Formula, Space group, Case, expt., Method, Result
trigonal Lu2S2Te, P-3m1, -, -, r2SCAN, C33 104.2 GPa; C44 41.91 GPa; Hill-averaged Poisson ratio 0.334; polycrystalline longitudinal elastic wave velocity vl 3.831 km s⁻¹; vt (polycrystal) 1.914 km s⁻¹; elastic Debye temperature θD 218.2 K
tetragonal Os4Rh5, I4/mmm, same cell size and shape as Os4Pt5, -, r2SCAN, C33 423.9 GPa; C44 193.6 GPa; Hill-averaged Poisson ratio 0.224; polycrystalline longitudinal elastic wave velocity vl 5.321 km s⁻¹; vt (polycrystal) 3.175 km s⁻¹; elastic Debye temperature θD 426.7 K
LuOF, R-3m, -, -, HSE06, C33 209.8 GPa; C44 88.32 GPa; Hill-averaged Poisson ratio 0.299; polycrystalline longitudinal elastic wave velocity vl 5.127 km s⁻¹; vt (polycrystal) 2.743 km s⁻¹; elastic Debye temperature θD 392.6 K
MgSn2P2, R-3m, -, -, PBEsol, C33 80.04 GPa; C44 38.72 GPa; Hill-averaged Poisson ratio 0.274; polycrystalline longitudinal elastic wave velocity vl 4.512 km s⁻¹; vt (polycrystal) 2.516 km s⁻¹; elastic Debye temperature θD 298.4 K
YInOSe2, P4/nmm, -, -, PBEsol, C33 114.4 GPa; C44 21.72 GPa; Hill-averaged Poisson ratio 0.310; polycrystalline longitudinal elastic wave velocity vl 4.489 km s⁻¹; vt (polycrystal) 2.354 km s⁻¹; elastic Debye temperature θD 285.3 K
CO2, P42/mnm, at 4 GPa, CO2 (Pa-3) at ambient pressure: Poisson's ratio 0.26 (80 K), rev-vdW-DF2, C33 44.74 GPa; C44 18.43 GPa; Hill-averaged Poisson ratio 0.350
trigonal RbCdInCl6, P312, -, -, r2SCAN, C33 14.76 GPa; C44 7.53 GPa; Hill-averaged Poisson ratio 0.325; polycrystalline longitudinal elastic wave velocity vl 2.901 km s⁻¹; vt (polycrystal) 1.478 km s⁻¹; elastic Debye temperature θD 156.1 K
COSe, R3m, -, -, HSE06+D3, C33 21.45 GPa; C44 1.51 GPa; Hill-averaged Poisson ratio 0.253
tetragonal CsHBr2, I4/mcm, -, -, PBEsol, C33 15.15 GPa; C44 4.84 GPa; Hill-averaged Poisson ratio 0.307; polycrystalline longitudinal elastic wave velocity vl 2.206 km s⁻¹; vt (polycrystal) 1.164 km s⁻¹; elastic Debye temperature θD 120.1 K
tetragonal RuAgCo2Al4, I4/mmm, -, -, BEEF-vdW, C33 203.2 GPa; C44 102.7 GPa; Hill-averaged Poisson ratio 0.271; polycrystalline longitudinal elastic wave velocity vl 6.339 km s⁻¹; vt (polycrystal) 3.554 km s⁻¹; elastic Debye temperature θD 497.4 K
La2Bi4O8BrCl, I4/mmm, -, -, PBEsol, C33 80.72 GPa; C44 19.40 GPa; Hill-averaged Poisson ratio 0.287; polycrystalline longitudinal elastic wave velocity vl 3.801 km s⁻¹; vt (polycrystal) 2.079 km s⁻¹; elastic Debye temperature θD 264.7 K
hexagonal Nb3Se4, P6_3/m, -, -, PBEsol, C33 173.9 GPa; C44 67.36 GPa; Hill-averaged Poisson ratio 0.259; polycrystalline longitudinal elastic wave velocity vl 4.753 km s⁻¹; vt (polycrystal) 2.711 km s⁻¹; elastic Debye temperature θD 324.3 K
hexagonal MnNi3, P6_3/mmc, -, -, PBEsol, C33 388.5 GPa; C44 77.77 GPa; Hill-averaged Poisson ratio 0.289; polycrystalline longitudinal elastic wave velocity vl 6.028 km s⁻¹; vt (polycrystal) 3.283 km s⁻¹; elastic Debye temperature θD 494.1 K
tetragonal ZrSiS4, I4_1/amd, -, -, PBEsol, C33 228.3 GPa; C44 46.34 GPa; Hill-averaged Poisson ratio 0.296; polycrystalline longitudinal elastic wave velocity vl 6.649 km s⁻¹; vt (polycrystal) 3.581 km s⁻¹; elastic Debye temperature θD 433.0 K
trigonal RbNiO6I, P312, -, -, LDA+U, C33 73.41 GPa; C44 19.61 GPa; Hill-averaged Poisson ratio 0.311; polycrystalline longitudinal elastic wave velocity vl 4.832 km s⁻¹; vt (polycrystal) 2.532 km s⁻¹; elastic Debye temperature θD 344.3 K
rhombohedral Ti2Cr2C3N, R-3m, -, -, PBEsol, C33 561.1 GPa; C44 189.1 GPa; Hill-averaged Poisson ratio 0.250; polycrystalline longitudinal elastic wave velocity vl 9.848 km s⁻¹; vt (polycrystal) 5.684 km s⁻¹; elastic Debye temperature θD 908.9 K
tetragonal RbAgC2, P4/mmm, -, -, HSE06, C33 247.1 GPa; C44 1.97 GPa; Hill-averaged Poisson ratio 0.292
Sc2AlCo3, R-3m, -, -, r2SCAN, C33 221.3 GPa; C44 41.19 GPa; Hill-averaged Poisson ratio 0.334; polycrystalline longitudinal elastic wave velocity vl 6.173 km s⁻¹; vt (polycrystal) 3.084 km s⁻¹; elastic Debye temperature θD 427.8 K
trigonal CsSnBiBr6, P312, -, -, PBEsol, C33 7.92 GPa; C44 4.49 GPa; Hill-averaged Poisson ratio 0.386; polycrystalline longitudinal elastic wave velocity vl 1.765 km s⁻¹; vt (polycrystal) 0.762 km s⁻¹; elastic Debye temperature θD 73.29 K
trigonal MgYRh2Si2, P-3m1, -, -, PBEsol, C33 177.1 GPa; C44 66.15 GPa; Hill-averaged Poisson ratio 0.272; polycrystalline longitudinal elastic wave velocity vl 5.803 km s⁻¹; vt (polycrystal) 3.247 km s⁻¹; elastic Debye temperature θD 423.3 K
tetragonal CeNiSi, I4_1md, -, -, PBEsol, C33 173.2 GPa; C44 28.83 GPa; Hill-averaged Poisson ratio 0.388; polycrystalline longitudinal elastic wave velocity vl 4.715 km s⁻¹; vt (polycrystal) 2.020 km s⁻¹; elastic Debye temperature θD 258.6 K
tetragonal BaAuZn2Si, I4mm, -, -, r2SCAN, C33 99.01 GPa; C44 43.93 GPa; Hill-averaged Poisson ratio 0.290; polycrystalline longitudinal elastic wave velocity vl 3.879 km s⁻¹; vt (polycrystal) 2.110 km s⁻¹; elastic Debye temperature θD 252.5 K
LaScCu2O4, P-3m1, -, -, PBEsol, C33 273.1 GPa; C44 11.36 GPa; Hill-averaged Poisson ratio 0.399; polycrystalline longitudinal elastic wave velocity vl 5.507 km s⁻¹; vt (polycrystal) 2.261 km s⁻¹; elastic Debye temperature θD 307.1 K
trigonal RuRh2Al3, P-3m1, -, -, PBEsol, C33 389.0 GPa; C44 126.8 GPa; Hill-averaged Poisson ratio 0.255; polycrystalline longitudinal elastic wave velocity vl 6.868 km s⁻¹; vt (polycrystal) 3.941 km s⁻¹; elastic Debye temperature θD 553.1 K
rhombohedral MgAl2HfO6, R3, -, -, PBEsol, C33 277.9 GPa; C44 100.8 GPa; Hill-averaged Poisson ratio 0.268; polycrystalline longitudinal elastic wave velocity vl 7.376 km s⁻¹; vt (polycrystal) 4.151 km s⁻¹; elastic Debye temperature θD 644.8 K
tetragonal Ba3CaTi4O10, I4/mmm, same cell size and shape as Ba3EuTi4O10, -, PBEsol, C33 160.7 GPa; C44 62.58 GPa; Hill-averaged Poisson ratio 0.287; polycrystalline longitudinal elastic wave velocity vl 6.370 km s⁻¹; vt (polycrystal) 3.482 km s⁻¹; elastic Debye temperature θD 482.6 K
Ta4VTi5, P4/mmm, -, -, PBEsol, C33 173.9 GPa; C44 31.35 GPa; Hill-averaged Poisson ratio 0.426; polycrystalline longitudinal elastic wave velocity vl 4.279 km s⁻¹; vt (polycrystal) 1.533 km s⁻¹; elastic Debye temperature θD 203.9 K
tetragonal Lu4ZrAg5, P4/mmm, same cell size and shape as Sc4ZrAg5, -, r2SCAN, C33 148.7 GPa; C44 52.24 GPa; Hill-averaged Poisson ratio 0.366; polycrystalline longitudinal elastic wave velocity vl 3.943 km s⁻¹; vt (polycrystal) 1.813 km s⁻¹; elastic Debye temperature θD 224.3 K
trigonal GeBr2 (germanium dibromide), P-3m1, -, -, r2SCAN+rVV10, C33 23.40 GPa; C44 6.93 GPa; Hill-averaged Poisson ratio 0.272
tetragonal CaLiGa3, I-4m2, same cell size and shape as CaZnGa3, -, PBEsol, C33 100.8 GPa; C44 36.55 GPa; Hill-averaged Poisson ratio 0.233; polycrystalline longitudinal elastic wave velocity vl 4.753 km s⁻¹; vt (polycrystal) 2.804 km s⁻¹; elastic Debye temperature θD 348.4 K
rhombohedral Ta4C3P, R-3m, -, -, r2SCAN, C33 460.5 GPa; C44 133.1 GPa; Hill-averaged Poisson ratio 0.279; polycrystalline longitudinal elastic wave velocity vl 5.999 km s⁻¹; vt (polycrystal) 3.321 km s⁻¹; elastic Debye temperature θD 476.6 K
tetragonal RuPd8, I4/mmm, -, -, PBEsol, C33 263.8 GPa; C44 99.47 GPa; maximum local spin moment 1.493 μ_B; Hill-averaged Poisson ratio 0.348; polycrystalline longitudinal elastic wave velocity vl 4.987 km s⁻¹; vt (polycrystal) 2.405 km s⁻¹